When La3CuPbS7 (space group P6_3) is calculated with r2SCAN, the ΘD (elastic) is 230.6 K. We ran LAK on Rh3Au (space group Cmmm) (in the Pt3Au lattice) and found that its electronic density of states near the Fermi level (within about 0.2 eV) is 1.737 states/eV per atom and its average vF is 3.012 10⁵ m/s. We ran rev-vdW-DF2 on Ag2CuAu9 (space group C2/m) and found that its computed band gap is 0.00 eV. We ran HSE06+D3 on C7H9NO2Se (space group P1) (under uniaxial strain of -1.2% in the [001] direction) and found that its maximum first-shell bond length around nitrogen is 1.026 Å and its ⟨ε⊥⟩ is 0.291 %. We ran MACE-MPA-0 (machine-learned potential) on Ca3Al3Ge2NbO14 (space group P321) and found that its elastic stiffness c44 is 39.11 GPa, its Poisson's ratio (Voigt–Reuss–Hill average) is 0.327, its longitudinal wave velocity of the polycrystalline aggregate is 6.310 km/s, its transverse acoustic velocity vT in polycrystalline form is 3.203 km/s and its ΘD (elastic) is 457.6 K. We ran GW (G0W0@r2SCAN) on KAlSe2 (space group I-42d) and found that its computed band gap is 4.52 eV. When TaCr2InB4 (space group Pmmm) is calculated with PBEsol, the ΘD (elastic) is 536.5 K. We ran PBEsol on Pt5Ni3 (space group R-3m) and found that its calculated density is 17.63 g cm⁻³, its average nearest-neighbour interatomic distance is 2.661 Å, its a-axis lattice constant is 5.385 Å, its unit-cell edge length c is 12.96 Å and its average of the 12 shortest interatomic distances from the Ni site is 2.676 Å. We ran PBEsol+DMFT on RbCrVCl6 (space group P-31m) and found that its computed band gap is 2.42 eV. We ran MACE-MPA-0+D3(BJ) (machine-learned potential) on CdHg2Zn2Te5 (space group R3m) and found that its G_VRH is 14.27 GPa, its Hill Young's modulus EH is 38.61 GPa, its elastic stiffness c11 is 63.55 GPa, its elastic stiffness c12 is 37.45 GPa, its elastic stiffness c13 is 28.27 GPa and its elastic stiffness c33 is 80.27 GPa. We ran r2SCAN on Cu3Au-type MnPt3 (spin-parallel state) and found that its maximum spin magnetic moment on a single atom is 4.120 μ_B. When MnPt3 (Cu3Au type, Pm-3m) is measured, the ordered moment is 3.6 μB (for Mn, 77 K, atomically ordered). We ran MACE-MPA-0 (machine-learned potential) on Ni3Cu (space group Pmmn) and found that its K0 is 164 GPa. When RhCo3Al4 (space group P4/mmm) is calculated with MACE-MPA-0 (machine-learned potential), the ΔEf is -0.72 eV/atom. When MgV2O4 (space group I4_1/amd) (at 10 GPa) is calculated with r2SCAN, the maximum spin magnetic moment on a single atom is 1.726 μ_B. In experiments on MgV2O4 (I41/amd) at ambient pressure, the ordered moment is 0.7 μB (for V, neutron diffraction). When Co3Sn2Sb (space group P4/mmm) is calculated with r2SCAN (remark: doubtful), the refractive index n (λ = 589 nm) is 3.182. We ran r2SCAN on Ta2Co2Al (space group P4/mbm) (+3% biaxial strain in the (001) plane, other dimensions held) (remark: doubtful) and found that its strain energy is 34.41 meV per atom. We ran PBEsol on CoAg3Cu2 (space group C2/m) (spins 120° spiral) and found that its average nearest-neighbour interatomic distance is 2.568 Å. We ran r2SCAN on CoPt4Ni2Cu (space group P4mm) and found that its ΔEf is -0.15 eV/atom. When O (oxygen) (space group P4_12_12) (at 4 GPa) is calculated with rVV10, the net magnetic moment μ is 1.00 Bohr magnetons per atom. We ran MACE-MPA-0 (machine-learned potential) on CoPd2PtSe6 (space group R-3) and found that its mean atomic volume is 20.1 Å³/atom. We ran r2SCAN on CoCrRhSe4 (space group Cm) and found that its net magnetic moment μ is 0.58 Bohr magnetons per atom. We ran r2SCAN on Ca3Ga3Si2SbO14 (space group P321) (+3% (0001) biaxial strain) (remark: doubtful) and found that its directional harmonic mean hole mass ⟨1/mh*⟩⁻¹ is 3.331 mₑ. We ran MS0 on Mn5FeC2 (space group Pmn2_1) (at 2 GPa) and found that its electronic density of states near the Fermi level (within about 0.4 eV) is 1.045 states/eV per atom. When triclinic copper tungstate (space group P-1) (+2.4% (001) biaxial strain) is calculated with r2SCAN, the a-axis lattice constant is 4.804 Å, the b lattice parameter is 5.014 Å, the unit-cell edge length c is 5.755 Å, the calculated density is 7.554 g cm⁻³, the average nearest-neighbour interatomic distance is 1.856 Å and the minimum distance from W to its nearest neighbors is 1.790 Å. When CuWO4 (triclinic cuproscheelite, P-1) is measured, a = 4.709, b = 5.845, c = 4.884 Å (powder x-ray diffraction, on the paper's own axes). When unstrained CuWO4 (P-1) is measured, the density is 7.5 g/cm³ (298 K).